We ran DFT (PBE) on Ta substituting for Zr (4-fold site) in Zr3GeO8 [I-42m] (1 in 6) (remark: doubtful: it includes the strain energy of another functional's geometry) and found that its energy of substitution is 3.41 eV.

We ran PET-OMat-S+D3(BJ) (machine-learned potential) on monoclinic InGa₂Al₂N₅ [No. 8] and found that its arithmetic mean of the Voigt and Reuss shear moduli is 98.06 GPa, its VRH-averaged elastic modulus E is 247.3 GPa, its maximum zone-centre vibrational frequency of the computational cell is 717.1 cm⁻¹, its enthalpy of mixing ΔH_mix from the Cm end members Ga₃Al₂N₅ and In₃Al₂N₅ is 13.47 meV/atom, its Hill-averaged Poisson ratio is 0.261 and its HV (empirical estimate) is 14.81 GPa.

We ran PET-MAD-S 1.6+D3(BJ) (machine-learned potential) on the (110) surface of NbO2 [I41/a] (3.4 Å film) and found that its surface energy σ is 1.66 J/m2.

As measured, CaSnO3 (Pm-3m) has a volume of 10.97 Å³/atom (diffraction). When cubic CaSnO₃ is calculated with r2SCAN meta-GGA, the cell volume per atom is 13.0 A^3/atom.